Calculated properties

Formula  Symmetry  System  Method  Remark  Volume per atom [Å^3/atom]  lab value
Ti2Ta3Si4  P21/c, monoclinic  -  r²SCAN  -  16  -
Nb2RuIrO8  Imm2, orthorhombic  biaxially strained by +1.5% in the (001) plane  GGA-PBEsol  -  11  -
In4AlAs3Sb2  Imm2, orthorhombic  -  r2SCAN50  -  29  -
TaW2  Fd-3m, cubic  -  r²SCAN  -  17  -
SrRu2Se6  P-31m, trigonal  -  SOGGA11  -  22  -
Co2NiAl  Fm-3m, cubic  uniaxially strained by +0.8% along [111]  BEEF-vdW  -  12  -
BeSiSb2  Amm2, orthorhombic  -  HSE  doubtful: the cell isn't fully relaxed  24  -
elemental selenium (Se)  C2221, orthorhombic  uniaxially strained by -3% along [010]  rev-vdW-DF2  -  28  unstrained Se (P21/c): volume = 29.25 Å³/atom (150 K, diffraction)
bismuth fluoride (BiF3)  P63/mmc, hexagonal  pressure: 5 GPa  PBEsol+D3(BJ)  -  12  BiF3 (Fm-3m) at ambient pressure: volume = 12.09 Å³/atom (295 K, diffraction)
RbScTe2  P63/mmc  -  SevenNet-0 (machine-learned potential)  -  35  -
copper aluminum telluride (CuAlTe2)  Pm, monoclinic  -  r2SCAN+D3(BJ)  -  26  -
Nb3Au2  I4/mmm, tetragonal  uniaxially strained by -3% along [001]  PET-OMAD-S (machine-learned potential)  -  17  unstrained Nb3Au2 (I4/mmm): volume = 17.34 Å³/atom (diffraction)